Computed values

DFT (PBEsol) gives Ru$_{6}$Sn$_{5}$P in Immm a calculated VBM–CBM gap of 0.00 eV.
GLLB-SC predicts that spinel MgSc$_{2}$S$_{4}$ (uniaxial strain ∥ [001]: +3%) has a calculated VBM–CBM gap of 3.28 eV. In experiments on unstrained MgSc2S4 (Fd-3m), the band gap is 3.0 eV (powder, 300 K, optical).
evGW@r2SCAN predicts that C6H8B2O4 in P-1 (+2.4% biaxial strain in the (010) plane) has a calculated VBM–CBM gap of 6.58 eV.
WC gives Ru4CoPtAl6 in P4/mmm (+1% biaxial strain in the (001) plane) a calculated VBM–CBM gap of 0.00 eV.
DFT (PBEsol) gives Ti$_{2}$Ag in I4/mmm (uniaxial strain ∥ [100]: +0.75%) a calculated VBM–CBM gap of 0.00 eV.
DFT (r2SCAN) gives Ag4SnTe4 in I-42m a calculated VBM–CBM gap of 0.00 eV.
rev-vdW-DF2 predicts that SnS$_{2}$O$_{8}$ in C2/m has a calculated VBM–CBM gap of 2.86 eV.
DFT (PBEsol) predicts that CaHfNb$_{2}$O$_{8}$ in I$\bar{4}$m2 has a calculated VBM–CBM gap of 3.38 eV.
DFT-LDA gives Al$_{6}$TeO$_{12}$ in R$\bar{3}$ a calculated VBM–CBM gap of 3.77 eV.
HSEsol predicts that TiV3O8 in Pm (+3.6% shear strain between [100] and [010]) has a calculated VBM–CBM gap of 2.03 eV.
hybrid DFT (HSE06) predicts that LaPdZn in Pnma (uniaxial strain ∥ [001]: +2%) has a calculated VBM–CBM gap of 0.00 eV.
HLE17 predicts that AgPtCu$_{2}$ in P2/c has a calculated VBM–CBM gap of 0.00 eV.
vdW-DF2 predicts that Ti$_{2}$Cr$_{2}$C$_{3}$N in R$\bar{3}$m has a calculated VBM–CBM gap of 0.00 eV.
PBE0 gives Pd$_{2}$TeSeO$_{6}$ in Cm (uniaxial strain ∥ [010]: +1%) a calculated VBM–CBM gap of 3.38 eV.
DFT-LDA gives Ga2Al2NP3 in P3m1 (remark: doubtful: the gap is so narrow that the bands may be crossed or inverted) a calculated VBM–CBM gap of 0.08 eV.
hybrid DFT (HSE06) predicts that PbMgSn$_{3}$Se$_{2}$Te$_{3}$ in Amm2 (+0.5% isotropic strain within the (001) plane) has a calculated VBM–CBM gap of 0.63 eV.
hybrid DFT (HSE06) predicts that IrNi3SiGe in P-6m2 has a calculated VBM–CBM gap of 0.00 eV.
HSE06+D3 gives C4H12Al2B12Cl12 in P21/c (at 1 GPa) a calculated VBM–CBM gap of 4.46 eV.
DFT-LDA predicts that Mg$_{4}$Sn$_{2}$STe$_{5}$ in P3m1 has a calculated VBM–CBM gap of 0.00 eV.
vdW-DF2 gives 1T-TiTe$_{2}$ (+1% axial strain along [11$\bar{2}$0] at fixed cross-section) a calculated VBM–CBM gap of 0.00 eV. Experimentally, unstrained TiTe2 (P-3m1) has a band gap of 0 eV (metallic, no gap).
mBJ predicts that Mg$_{2}$ZnO$_{3}$ in I4/mmm (-1% isotropic strain within the (100) plane) has a calculated VBM–CBM gap of 4.35 eV.
hybrid DFT (HSE06) gives SnC in R3m a calculated VBM–CBM gap of 1.64 eV.
hybrid DFT (HSE06) predicts that InLiS in R$\bar{3}$m has a calculated VBM–CBM gap of 0.00 eV.
MVS predicts that SiHBr$_{3}$ in P6$_{3}$ has a calculated VBM–CBM gap of 5.78 eV.
hybrid DFT (HSE06) predicts that CrZn$_{3}$ in I4/mmm (AFM stacking of FM (110) layers) has a calculated VBM–CBM gap of 0.00 eV.
DFT (PBEsol) gives VCoNiSi$_{3}$ in R3m (+2.25% axial strain along [1$\bar{1}$00] at fixed cross-section) a calculated VBM–CBM gap of 0.00 eV.
hybrid DFT (HSE06) gives BeP$_{2}$ in P2$_{1}$/c (+0.5% isotropic strain within the (010) plane) a calculated VBM–CBM gap of 1.79 eV.
hybrid DFT (HSE06) gives Ru$_{2}$FeAl in Fm$\bar{3}$m (noncoplanar tetrahedral spin state) a calculated VBM–CBM gap of 0.00 eV.
hybrid DFT (HSE06) predicts that Co6Ga5Al in Cmmm has a calculated VBM–CBM gap of 0.00 eV.
PBE0-1/3 predicts that Mg$_{2}$HgZnSe$_{3}$S in Cm (at a pressure of 4.5 GPa) has a calculated VBM–CBM gap of 3.66 eV.
optB88-vdW gives ReTi$_{2}$S$_{2}$Se$_{4}$ in P3m1 a calculated VBM–CBM gap of 0.00 eV.
B1WC gives Na$_{2}$Ta$_{2}$Se$_{3}$S in P3m1 (+1% isotropic strain within the (0001) plane) a calculated VBM–CBM gap of 1.12 eV.